Simulation summary

According to DFT (r2SCAN), Pr2Co2Al [C2/c] has a plasma frequency of 1.73 eV, a rms Fermi velocity of 1.83 ×10⁵ m/s, a resistivity times mean free path of 32.7 ×10⁻¹⁶ Ω m², a lowest plasma frequency of 1.45 eV, a highest plasma frequency of 2.16 eV and a resistivity times mean free path along best axis of 22.8 ×10⁻¹⁶ Ω m².
At the DFT (r2SCAN) level, Li3KGeO4 [P-1, No. 2] shows a volume of 11.4 Å³/atom. When it is measured, the volume is 11.56 Å³/atom (diffraction).
According to r²SCAN+rVV10, In2Sn2Se5 [C2/m] has a volume of 30.4 Å³/atom.
At the DFT (r2SCAN) level, TiRu5Ga4 [P4/mmm] shows an electrons per atom (filled shells, Ga 4p) of 2.0 and a band centre from the Fermi level (filled shells, Ga 4p) of -3.87 eV.